First-principles data

Calculations on PtC2O4 (P2_1/c) with rev-vdW-DF2 yield a strong-absorption edge at α = 10 × 10⁴ cm⁻¹ of 1.586 eV, a R(589 nm) of 22.34 %, a RI at 589 nm of 2.142, an extinction coefficient at 589 nm of 1.077, a RI at 193 nm of 1.723 and an extinction coefficient at 193 nm of 0.549.
With HSEsol, we obtain for silicon diphosphide (SiP2) (Pa-3) (on the lattice of GeP2) a computed band-gap energy of 0.00 eV. In experiments on unstrained SiP2 (Pnma), the optical gap is 2.06 eV (5.5 K, A-exciton photoluminescence).
Calculations on L12 HfPt3 (Pm-3m) with DFT-r2SCAN yield a mass per unit volume of 19.71 g/cm³, a nearest-neighbor distance averaged over all atoms of 2.833 Å, a unit-cell parameter a of 4.007 Å and a mean Hf-site bond distance (CN = 12) of 2.833 Å.
With HSEsol, we obtain for the barium manganese osmium oxide BaMnOsO6 (P312) (-1.5% biaxial strain in the (0001) plane) a maximum local spin moment of 2.951 Bohr magnetons.
Calculations on the Zr-Nb-Zn compound ZrNbZn6 (Amm2) with DFT-r2SCAN yield an average volume per atom of 15.6 Å³/atom.
With DFT-PBEsol, we obtain for CrFe5Al4 (P4/mmm) (+0.75% uniaxial strain along [001]) (remark: doubtful) a magnetization M of 0.14 μB/atom.
Calculations on ScAuAl (P-62m) (on the lattice of ScAuIn) with HSE12s yield a computed band-gap energy of 0.00 eV.
Calculations on digallium tritelluride (Ga2Te3) (Fmm2) with PET-OMAD-S (machine-learned potential) (remark: doubtful: it includes the strain energy of another functional's geometry) yield an E_form of -0.16 eV per atom. Measurements on Ga2Te3 (α, F-43m) find a formation enthalpy of -239 kJ/mol.
With PET-OMAD-S (machine-learned potential), we obtain for ordered Ta0.5Nb0.5Pt4 (Cmmm) a lowest optical phonon frequency at Γ (imaginary shown as negative) of 56.64 cm-1.
With OFR2, we obtain for the In-Rh compound In2Rh (I4/mcm) a mean density of states in a window of roughly ±0.4 eV centred on E_F of 0.504 states/eV per atom.
Calculations on the lithium calcium hydride LiCaH3 (Pm-3m) with DFT-PBEsol yield an average volume per atom of 9.2 Å³/atom.
With DFT-PBEsol, we obtain for Ca2Lu2O5 (P4/mmm) (remark: without LO-TO splitting) a highest Γ-point phonon frequency of 744 cm-1.
With DFT-r2SCAN, we obtain for the calcium nickel fluoride CaNiF6 (R-3) (+1.2% biaxial strain in the (11-20) plane) a strong-absorption edge at α = 10 × 10⁴ cm⁻¹ of 2.891 eV, a R(589 nm) of 12.12 %, a RI at 589 nm of 2.068, an extinction coefficient at 589 nm of 0.002, a RI at 193 nm of 0.041 and an extinction coefficient at 193 nm of 0.388.
Calculations on neptunium trichloride (NpCl3) (P6_3/m) with SevenNet-l3i5 (machine-learned potential) yield an average volume per atom of 25.7 Å³/atom. When it is measured, the volume is 25.36 Å³/atom (diffraction).
With DFT-PBEsol, we obtain for the Y-Ir-Co compound Y2Ir2Co (Immm) (at 15 GPa) a magnetization M of 0.17 μB/atom.
Calculations on the W-Ru compound W2Ru5 (R-3m) with GAM yield a mean density of states in a window of roughly ±0.2 eV centred on E_F of 1.155 states/eV per atom.
Calculations on the Ca-Cu-Au-Sn compound CaCuAuSn2 (P1) with SOGGA (remark: doubtful: it includes the strain energy of another functional's geometry) yield a ΔE vs. P2/c order of 2.062 meV atom⁻¹.
With DFT (LDA), we obtain for KRb3Li4Te4 (I4mm) an average volume per atom of 29.2 Å³/atom.
Calculations on the magnesium copper aluminum selenide Mg2CuAlSe4 (I-42m) with PET-OMat-S (machine-learned potential) yield an average volume per atom of 24.5 Å³/atom.
With DFT-r2SCAN, we obtain for Fe2TeSeS2 (Pm) (+2% biaxial strain in the (100) plane) an average volume per atom of 16.9 Å³/atom.
Calculations on Li2CN2 (I4/mmm) (-0.5% biaxial strain in the (001) plane) with DFT-PBEsol yield a directionally averaged hole effective mass (harmonic mean) of 1.095 m_0, an E(ε) − E(0) of 0.172 meV atom⁻¹ and a mean in-plane stress (negative in compression) of -0.351 GPa.
Calculations on the calcium tin bromide CaSnBr4 (C2/m) with rev-vdW-DF2 yield an E_form of -1.67 eV per atom.
With DFT-r2SCAN, we obtain for Ti4GeN2 (Cmcm) an E_form of -1.44 eV per atom.
With PET-OMat-S (machine-learned potential), we obtain for the cadmium zinc selenide CdZn6Se7 (R3m) (-0.75% biaxial strain in the (0001) plane) an E(ε) − E(0) of 0.946 meV atom⁻¹ and a mean in-plane stress (negative in compression) of -0.834 GPa.
With DFT-r2SCAN, we obtain for CdHg4Se3Te2 (Cm) an E_form of -0.30 eV per atom.
With DFT-HSE06, we obtain for Ag2HfSO6 (Fm-3m) (at 10 GPa) a unit-cell parameter a of 7.355 Å, a mass per unit volume of 8.717 g/cm³, a nearest-neighbor distance averaged over all atoms of 1.873 Å, a shortest bond length from Hf to its first coordination sphere of 2.038 Å, a d_max from Hf to its first coordination shell of 2.038 Å and a relative volume change of -3.985 %.
Calculations on ScInGa2S6 (Imm2) with r2SCANh yield an average volume per atom of 21.4 Å³/atom.
Calculations on the Ta-Pd-Al compound TaPd2Al (P6_3/mmc) with PET-OMAD-S (machine-learned potential) (remark: without LO-TO splitting) yield a highest Γ-point phonon frequency of 347 cm-1.
With DFT-PBEsol, we obtain for ordered ScSi1.25Ge0.75 (Cm) a mean density of states in a window of roughly ±0.4 eV centred on E_F of 0.401 states/eV per atom, a Hill-averaged shear modulus G_H of 75.84 GPa, an isotropic Young's modulus in the Voigt–Reuss–Hill (VRH) scheme of 180.2 GPa, a VRH Poisson's ratio of 0.188, a polycrystalline P-wave velocity of 6.668 km s⁻¹ and a S-wave velocity of the polycrystalline material of 4.133 km s⁻¹.
Calculations on CaIn2SiO6 (Cc) (-3.6% biaxial strain in the (001) plane) with DFT (LDA) yield a computed band-gap energy of 2.30 eV.
Calculations on the Co-Pd-Ni compound Co6PdNi (Pmm2) with DFT-PBEsol yield a mean density of states in a window of roughly ±0.2 eV centred on E_F of 0.968 states/eV per atom, a spin polarisation of the electronic states near the Fermi level of -69.06 % and a maximum local spin moment of 1.678 Bohr magnetons.
Calculations on PdTeSe (P-3m1) with HSE06+D3(BJ) yield a mean density of states in a window of roughly ±0.4 eV centred on E_F of 0.344 states/eV per atom.